- Be2 S1 Se1 (P3m1): hybrid DFT (HSE06) computed band gap 4.08 eV
- La2 Mo2 Nb1 O12 Tl1 (P-1): DFT (r2SCAN) computed band gap 3.04 eV
- Li2TaNbO4 (P-6m2): hybrid DFT (HSE06) computed band gap 2.24 eV
- 3R-MoSe2: G0W0 with spin-orbit coupling computed band gap 1.25 eV; vs experiment: MoSe2 (R3m): optical gap 1.54 eV (nanostructure, 1 layer, photoluminescence)
- Ba4 H10 Ru1 (Cmmm): DFT (r2SCAN) computed band gap 0.79 eV
- Mg6GeSe2S6 (Fm-3m): hybrid DFT (HSE06) computed band gap 1.88 eV
- Be5 Pd1 Te6 (P4_2/mmc): hybrid DFT (HSE06) computed band gap 1.33 eV
- As2 Ge1 Si1 (R3m): DD-RSH-CAM with spin-orbit coupling computed band gap 0.65 eV
- Na2FeRhO4 (P2/m): r2SCAN+U computed band gap 1.16 eV
- Co2Fe3Se13 (P21/m): DFT (r2SCAN) computed band gap 0.37 eV
- Cu2 Te2 V1 (I-42d): HSE06+D3 computed band gap 1.17 eV
- Re1 Tc1 Te1 Ti1 (P4/nmm): DFT (r2SCAN) computed band gap 0.00 eV
- Cu2 O4 Pt1 Zn1 (Cmmm): r2SCANh computed band gap 1.83 eV
- Cl3 Er1 (C2/m): hybrid DFT (HSE06) (remark: 4f levels left out) computed band gap 6.23 eV
- La3InSiTe7 (P63): hybrid DFT (HSE06) computed band gap 0.68 eV
- Mo1 Na1 O2 (P-1): hybrid DFT (HSE06) computed band gap 1.84 eV
- Ca1 O3 Ti1 (R3c): DFT (r2SCAN) computed band gap 3.22 eV; vs experiment: Ca1 O3 Ti1 (Pnma): band gap 3.6 eV (approximate)
- Al1 B1 O3 (P6_322): hybrid DFT (HSE06) computed band gap 5.51 eV
- In3 Ru1 (P4_2/mnm): DFT (r2SCAN) computed band gap 0.39 eV
- Ag1 Cl1 (P6_3/mmc): DFT (r2SCAN) computed band gap 1.81 eV; vs experiment: Ag1 Cl1 (phase not stated): band gap 3.3 eV (single crystal, 4.2 K, indirect)
- AcHO (R-3m): DFT (r2SCAN) computed band gap 3.67 eV
- Cu4 Mg1 Nb2 Te8 (C2): hybrid DFT (HSE06) computed band gap 1.39 eV
- SnMoO4 (C2/c): r2SCAN+U computed band gap 2.23 eV
- MgTa2O6 (P42/mnm): hybrid DFT (HSE06) computed band gap 4.46 eV; vs experiment: optical gap 4.28 eV (at an unstated temperature, from the absorption edge in transmission, on a single crystal)
- Ba1 Nb1 O3 (P6_3/mmc): DFT (r2SCAN) computed band gap 0.00 eV
- Cu1 Ti3 (Pm-3n): DFT (PBEsol) computed band gap 0.00 eV
- Ba1 Ga2 La2 O8 Pb1 (P2/m): hybrid DFT (HSE06) computed band gap 3.61 eV
- Cs3 Ga1 O1 S2 (P2_1/c): DD-r2SCANH with spin-orbit coupling computed band gap 4.91 eV
- MgAlAsSe (Pmn21): DD-r2SCANH with spin-orbit coupling computed band gap 3.17 eV
- TlInSe2 (R3m): HSE06+D3 computed band gap 0.67 eV; vs experiment: TlInSe2 (I4/mcm): band gap 1.2 eV (indirect)
- As4 Sn3 (R-3m): DFT (PBEsol) computed band gap 0.00 eV
- Zr3Rh2IrIn3 (P-6): DFT (LDA) computed band gap 0.00 eV